Simulation summary

formula, space group, system, theory, remark, result, experiment
Y4FeRuNi2, I4/mmm, -, HSE06, without LO-TO splitting, maximum zone-center phonon frequency (no LO-TO splitting) 219 1/cm, -
As1 Ga1 S1 Se3, "P1, No. 1", -, LDA, doubtful: it relaxed to a cell whose proportions differ from the given one's by over 8%, cell volume per atom 23.9 Å³ per atom, -
Hf1 Mo4 Ta1, "P-3m1, No. 164", -, PBEsol, -, average DOS within approximately ±0.2 eV of the Fermi level 0.676 states/eV per atom; G_VRH 81.67 GPa; modulus of elasticity (Hill average) 218.6 GPa; stiffness matrix element C11 348.6 GPa; stiffness matrix element C12 169.2 GPa; stiffness matrix element C13 182.2 GPa, -
Ba4RhAsBrCl, P2/m, -, PBEsol, doubtful, low-frequency dielectric constant 22.1, -
CdPb3S3Se, Pmmm, -, optB88-vdW, doubtful: the gap is so narrow that the bands may be crossed or inverted, calculated lowest direct bandgap 0.295 eV, -
MoNb6Pd, I4/mmm, -, HSE06, -, stiffness matrix element C33 288.2 GPa; stiffness matrix element C44 67.43 GPa; Poisson's ratio (Voigt–Reuss–Hill average) 0.348; longitudinal sound speed in the polycrystalline material 5.658 km/s; polycrystalline transverse sound velocity 2.729 km/s; Debye characteristic temperature from elastic data 354.4 K, -
Ge1 O4 Ti1, "I-4m2, No. 119", -1.2% biaxial strain in the (110) plane, SevenNet-l3i5 (machine-learned potential), -, total energy per atom referenced to zero strain 2.344 meV/atom; ⟨σ∥⟩ (tension positive) -2.784 GPa, -
Ta2Sn2S7Se, P3m1, +1.5% uniaxial strain along [11-20], optB88-vdW, -, calculated Eg 0.00 eV, -
SrI2 (strontium iodide), "R-3m, No. 166", -, BEEF-vdW, without LO-TO splitting, maximum zone-center phonon frequency (no LO-TO splitting) 126 1/cm, -
Au, Fm-3m, +0.75% uniaxial strain along [111], optB86b-vdW, "doubtful: the k-mesh, or the interpolation on it, may be too coarse", cell volume per atom 17.5 Å³ per atom, "unstrained Au (Fm-3m): volume = 16.88 Å³/atom (293 K, diffraction)"
K3 La3 S3 Se2 Te1, "Cm, No. 8", -, PBEsol, -, low-frequency dielectric constant 13.0, -
Cd4 Cu1 Rh1, "I422, No. 97", -, PBEsol, -, compression modulus 63 GPa, -
Fe2Al3, P-3m1, -, SCAN, -, average DOS within approximately ±0.4 eV of the Fermi level 0.455 states/eV per atom; maximum site-projected spin moment 2.268 Bohr magnetons, -
MgZnSeS, P1, -, PBEsol, -, lowest zone-center optical phonon frequency (negative if imaginary) 54.01 1/cm; direction-averaged optical dielectric constant 5.886; polarization-averaged long-wavelength refractive index 2.426, -
Mo3 Ta1 Ti2, "Cmmm, No. 65", -, vdW-DF-C09, -, formation energy from the elements -0.10 eV atom⁻¹, -
Ca2 Cd1 O6 Te1, "Fm-3m, No. 225", -, mBEEF, -, cell volume per atom 13.6 Å³ per atom, -
Ge3 Si1 V1 W1, "Amm2, No. 38", -, PBEsol, -, "average DOS within approximately ±0.2 eV of the Fermi level 0.360 states/eV per atom; G_VRH 142.9 GPa; modulus of elasticity (Hill average) 338.4 GPa; direction-averaged Drude plasma frequency 3.753 eV; product of resistivity and electron mean free path, averaged over directions 16.59 10⁻¹⁶ Ω m²; Poisson's ratio (Voigt–Reuss–Hill average) 0.184", -
Ag3 Cs1 K2 Sb2, "R-3m, No. 166", -, r2SCAN+D3(BJ)-ATM, -, electron effective mass 0.28 mₑ, -
Sn4TeS5, Cm, -, r2SCAN+rVV10, -, cell volume per atom 24.8 Å³ per atom, -
Be1 Cd2 Mg1 Se4, "Pm, No. 6", -, HLE17, -, electron effective mass 0.20 mₑ, -
InSbS3, Cmc21, -, r2SCAN+D3(BJ), -, cell volume per atom 23.7 Å³ per atom, -
Li1 Mg1 P1, "F-43m, No. 216", on the lattice of LiMgAs, HSE06, -, calculated lowest direct bandgap 2.785 eV, -
Ge1 Pb5 Sn2, "Cmm2, No. 35", -, LDA, -, average DOS within approximately ±0.2 eV of the Fermi level 0.155 states/eV per atom, -
Ag5 Sc1, "P4/mmm, No. 123", -, rev-vdW-DF2, -, average DOS within approximately ±0.2 eV of the Fermi level 0.437 states/eV per atom, -